DFT results

formula, symmetry, system, functional, remark, bulk modulus B0 [GPa], experiment
RuNi3Si4, R3, -, PET-OMat-S (machine-learned potential), -, 199, -
Ge9C, R3m, -, PET-MAD-S 1.6 (machine-learned potential), -, 74, -
HfZrTiN3, P3m1, -, PET-OMAD-S (machine-learned potential), -, 248, -
Hf3Si3N8, C2, -, SevenNet-0 (machine-learned potential), -, 173, -
FePt9, P-6m2, -, PET-OMat-S (machine-learned potential), -, 228, -
ZnO, F-43m, -, PET-OMat-S (machine-learned potential), -, 128, "ZnO (zincite, P63mc): bulk modulus = 142.6 GPa (single crystal, 298 K, adiabatic, constant electric field)"
Ni2OSe, R-3m, -, SevenNet-l3i5 (machine-learned potential), -, 157, -
TiSiO4, P2, -, rigid-ion Morse (force field), -, 18, -
PbCdPF, P4/nmm, -, rVV10, -, 56, -
ReSSe, P-3m1, -, PBE+D3(BJ), -, 54, -
Ge4C, C2/m, -, PET-OMAD-S (machine-learned potential), -, 92, -
SnSiO4, P-3m1, -, rigid-ion Morse (force field), -, 92, -
HfPtSi2, Pmmm, -, PET-MAD-S 1.6 (machine-learned potential), doubtful, 166, -
Rb2BiNbO6, Fm-3m, -, r²SCAN, -, 149, -
Sn2CdSeTe2, P3m1, -, SevenNet-0 (machine-learned potential), -, 43, -
InN, -, -, LDA, -, 144, "bulk modulus = 139 GPa (wurtzite, from measured elastic constants)"
2H-GaP, -, constrained to the AlP lattice, revPBE+D3(BJ), -, 97, unstrained GaP (F-43m): bulk modulus = 88 GPa (293 K)
In2AlAs3, P3m1, -, PBE, -, 50, -
B2NP, R3m, -, LDA, -, 227, -
LiTaTeO6, Imma, -, PBEsol, -, 114, -
ScSbSe2Te, R3m, -, PBE+D3(BJ), -, 41, -
WReO6, P4/mmm, -, PET-OMAD-S (machine-learned potential), -, 240, -
alpha-Fe, -, -, AM05, -, 213, "bulk modulus = 168 GPa (α, 300 K)"
TaNb4N5, R-3m, -, SevenNet-0 (machine-learned potential), -, 230, -
L12 MnNi3, Pm-3m, -, MEAM (force field), -, 175, -
GeS, R3m, -, PBEsol, -, 51, "GeS (alpha-SnS type, Pnma): bulk modulus = 40.7 GPa"
NiO, R-3m, -, SevenNet-l3i5 (machine-learned potential), -, 159, "bulk modulus = 173.7 GPa (298 K, Voigt-Reuss-Hill average of measured pseudocubic elastic constants)"
Ag6SiMoO8, R3, -, PET-OMat-S (machine-learned potential), -, 46, -
Ti8Si5Ge3, Pm, -, MACE-MPA-0 (machine-learned potential), -, 137, -
ScGaN2, P4/mmm, constrained to the ScInN2 lattice, PET-OMAD-S (machine-learned potential), -, 108, -
Cu6S4SeTe, P3m1, -, PET-MAD-S 1.6 (machine-learned potential), -, 84, -
LaSi2TaO8, I-4m2, -, SevenNet-0+D3(BJ) (machine-learned potential), -, 191, -